First-principles data

DFT-HSE06 run on YCuSi (space group P63/mmc) finished: computed band gap = 0.0 eV
DFT-HSE06 run on Cd3SbCl3 (space group Pm) finished: computed band gap = 1.3 eV
DFT-PBEsol run on Ag (space group Fm-3m), +1.5% biaxial strain in the (110) plane finished: computed band gap = 0.0 eV [measured: unstrained Ag (Fm-3m): band gap 0 eV (a metal, no gap)]
DFT-HSE06 run on La2CaGeO6 (space group R-3) finished: computed band gap = 6.3 eV
HSE12s run on Mn5B2 (space group C2/c), +3% strain along the [010] axis, no transverse cell relaxation finished: computed band gap = 0.0 eV
rev-vdW-DF2 run on β-GaSe (space group P63/mmc) finished: computed band gap = 0.7 eV [measured: band gap 2.0 eV]
DFT-HSE06 run on MoNiF6 (space group R-3), ε_[0001] = +2.4%, uniaxial finished: computed band gap = 2.3 eV
DFT-PBEsol run on CoPdRu (space group P3m1) finished: computed band gap = 0.0 eV